Computed values

Q: What does DFT (r2SCAN) give for rocksalt rubidium bromide (Fm-3m)?
A: The volume is 41.8 Å³ per atom.
Experimentally, it has a volume of 40.65 Å³/atom (diffraction).

Q: What does rev-vdW-DF2 give for barium boride (BaB6) (Pm-3m)?
A: The isotropic shear modulus is 134 GPa, the isotropic Young's modulus is 309 GPa, the isotropic Poisson's ratio is 0.156, the elastic constant C11 is 393 GPa, the elastic constant C12 is 28.0 GPa and the elastic constant C13 is 28.0 GPa.
Experiment gives it a Young's modulus of 385 GPa (CaB6 type).